HSE06+SOC predicts that MgGa2SnAs4 (space group I-42m) has a S_a (undoped, 600 K) of -666 μV/K, a S_a (undoped, 900 K) of -431 μV/K, an intrinsic Seebeck coefficient along the c axis at 600 K of -668 μV/K and an intrinsic Seebeck coefficient along the c axis at 900 K of -424 μV/K. r²SCAN gives Cu6TaNbSe8 (space group F-43m) a maximum longitudinal piezoelectric stress coefficient of 0.13 C/m², a largest longitudinal piezoelectric modulus d of 3.2 pC/N, a maximum shear piezoelectric charge constant of 5.6 pC/N, an abs(d_h) of 0.0 pC/N, a maximum longitudinal piezoelectric voltage coefficient of 51.1 mV m/N and a (k_t²)_max of 0.4 %. r²SCAN+SOC gives conduction-band electrons in Ag2SnF6 (space group P4_2/mnm) a maximum PF/τ at 300 K of 3.0 ×10¹⁰ W/(m K² s), a maximum PF/τ at 600 K of 8.5 ×10¹⁰ W/(m K² s) and a maximum PF/τ at 900 K of 16 ×10¹⁰ W/(m K² s). r²SCAN predicts that AgCrTeO6 (space group Cc) (temperature: 300 K) has a median heat-carrier MFP of 30 nm, a median v_g of heat-carrying phonons of 2.7 km s⁻¹ and a median phonon scattering time for heat-carrying modes of 11 ps. r²SCAN+U gives ScCrAsO6 (space group P4_2nm) (remark: has imaginary modes; without LO-TO splitting) a highest-frequency Γ mode without LO–TO splitting of 821 cm⁻¹. r²SCAN+rVV10 and r²SCAN predicts that K2GeAs2 (space group Ibam) has a wavenumber of the most intense infrared band of 223 cm⁻¹, a band strength A of the most intense IR absorption of 484 km/mol, a total intensity of the IR-active modes of 851 km/mol and a highest LO frequency of the IR-active modes of 274 cm⁻¹. r²SCAN gives Cu2MgSiSe2S2 (space group C2) (remark: signs depend on the cell's orientation) an ionic contribution to the Pockels coefficient r63 of -0.41 pm/V, an ionic contribution to the Pockels coefficient r32 of -0.37 pm/V, an ionic contribution to the Pockels coefficient r52 of -0.33 pm/V, an ionic contribution to the Pockels coefficient r12 of 0.36 pm/V, an ionic contribution to the Pockels coefficient r43 of -0.25 pm/V and an ionic contribution to the Pockels coefficient r61 of 0.06 pm/V. r²SCAN gives CaCuP (space group P6_3/mmc) an a-axis CTE at 300 K of 11.7 ×10⁻⁶ K⁻¹, a b-axis CTE at 300 K of 11.7 ×10⁻⁶ K⁻¹ and a linear thermal expansion coefficient along the c axis at 300 K of 16.4 ×10⁻⁶ K⁻¹. HSE06+SOC gives BiInSe2 (space group C2/m) an intrinsic thermopower at 300 K of 21 μV/K, an intrinsic thermopower at 600 K of 29 μV/K and an intrinsic thermopower at 900 K of 27 μV/K. r²SCAN gives wurtzite-derived CdGeN2 an energy above the convex hull of 0.0 meV atom⁻¹, an E_coh per atom of 3.74 eV/atom and a crystallographic density D_x of 6.74 g/cm3. r²SCAN+U predicts that FePO4-II (temperature: 300 K) has a lattice thermal conductivity κ_L of an individual 100 nm crystallite along the a axis of 7.5 W/m-K, a lattice thermal conductivity κ_L of an individual 100 nm crystallite along the b axis of 5.2 W/m-K and an intragranular κ_lat along the c axis (grain size 100 nm) of 5.2 W/m-K. r²SCAN gives BaAgScS3 (space group P2_1/m) (temperature: 300 K) a lattice component of thermal conductivity (κ_l) of 1.3 W/m-K, a phonon thermal conductivity of the isotopically pure crystal of 1.3 W/m-K, a lattice thermal conductivity at a grain size of 100 nm of 0.96 W/m-K, a thermal diffusivity due to phonons of 0.80 mm²/s, a C_V per unit volume of 1.66 MJ/(m³ K) and an anharmonic phonon line width in % of frequency (heat-capacity-weighted average) of 5.4. In experiments on SrMoO4 (I41/a), the thermal conductivity is 4.04 W/(m K) (in the basal plane, 295 K, quoted from Flournoy and Brixner 1965). r²SCAN gives SrMoO4 (space group Cmcm) (at 300 K) a lattice component of thermal conductivity (κ_l) of 3.6 W/m-K, a phonon thermal conductivity of the isotopically pure crystal of 3.6 W/m-K, a lattice thermal conductivity at a grain size of 100 nm of 2.9 W/m-K, a thermal diffusivity due to phonons of 1.9 mm²/s, a C_V per unit volume of 1.92 MJ/(m³ K) and an anharmonic phonon line width in % of frequency (heat-capacity-weighted average) of 3.7. r²SCAN gives chalcopyrite MgSiN2 a maximum longitudinal piezoelectric stress coefficient of 0.87 C/m², a largest longitudinal piezoelectric modulus d of 3.1 pC/N, a maximum shear piezoelectric charge constant of 10.2 pC/N, an abs(d_h) of 0.0 pC/N, a maximum longitudinal piezoelectric voltage coefficient of 38.3 mV m/N and a (k_t²)_max of 2.4 %. r²SCAN gives Al3BC3 (space group P63cm) (at 300 K) a lattice thermal conductivity κ_L of an individual 100 nm crystallite along the a axis of 20 W/m-K, a lattice thermal conductivity κ_L of an individual 100 nm crystallite along the b axis of 20 W/m-K and an intragranular κ_lat along the c axis (grain size 100 nm) of 7.3 W/m-K. r²SCAN predicts that NaBa2ReO6 (space group Fm-3m) (remark: has imaginary modes; without LO-TO splitting) has a highest-frequency Γ mode without LO–TO splitting of 837 cm⁻¹. r²SCAN gives Sr4Al6O12Se (space group I-43m) a highest LO frequency of the IR-active modes of 929 cm⁻¹. HSE06+SOC predicts that electrons in ZnAl2O4 spinel (space group Fd-3m) has a Seebeck coefficient at 300 K and a carrier concentration of 1e+18 cm⁻³ of -367 μV/K, a Seebeck coefficient at 300 K and a carrier concentration of 1e+19 cm⁻³ of -180 μV/K and a Seebeck coefficient at 300 K and a carrier concentration of 1e+20 cm⁻³ of -52 μV/K. HSE06+SOC gives holes in the valence band of HgZnSe2 (space group Cm) a largest ratio of power factor to scattering time at 300 K with a thermopower of at least 100 μV/K in magnitude of 5.0 ×10¹⁰ W/(m K² s) and a largest ratio of power factor to scattering time at 600 K with a thermopower of at least 100 μV/K in magnitude of 22 ×10¹⁰ W/(m K² s). r²SCAN predicts that Pd3TlH (space group Pm-3m) has an averaged Pd self-IFC of 99 N/m, an averaged Tl self-IFC of 109 N/m and an averaged H self-IFC of 10 N/m. r²SCAN gives pyrochlore Sm2Zr2O7 a first-neighbor distance r(Zr–O) of 2.09 angstrom and a first-neighbor distance r(Sm–O) of 2.30 angstrom. r²SCAN gives CaMg2P2 (space group P-3m1) a high-frequency relative permittivity of 7.00, a lattice contribution to the permittivity ε_latt of 6.42, a RI of 2.65, a double refraction of 0.054, an optical reflectivity at photon energies below E_g of 0.204 and an electronic part of the polarisability (α_el) of 17.1 Å³ per formula unit. r²SCAN predicts that La2Zr2O5Se2 (space group I4/mmm) (temperature: 600 K) has a median heat-carrier MFP of 20 nm, a median v_g of heat-carrying phonons of 2.7 km s⁻¹ and a median phonon scattering time for heat-carrying modes of 5.7 ps. GGA-PBEsol predicts that Mn3Al5 (space group I4/mmm) has a ρ_a(300 K) of 28 μΩ cm and a c-axis resistivity at 300 K of 16 μΩ cm.